{"formula": "LiMg2Ag3", "sg": "P-3m1", "xc": "LDA", "formation energy [eV per atom]": -0.3}
{"formula": "YScGa2N4 (yttrium scandium gallium nitride)", "sg": "No. 99", "xc": "PBE", "remark": "doubtful: it includes the strain energy of another functional's geometry", "formation energy [eV per atom]": -1.0}
{"formula": "fcc Ca", "case": "sheared by +1.5% between the [001] and [110] axes", "expt.": "unstrained Ca (Fm-3m): resistivity = 3.36 μΩ cm (polycrystal, 293 K, handbook value)", "xc": "PBEsol", "phonon-limited resistivity at 300 K [μΩ cm]": 10}
{"formula": "VN (vanadium nitride)", "sg": "No. 189", "xc": "PBE", "density of states within about 0.2 eV of the Fermi level [states/eV per atom]": 0.291}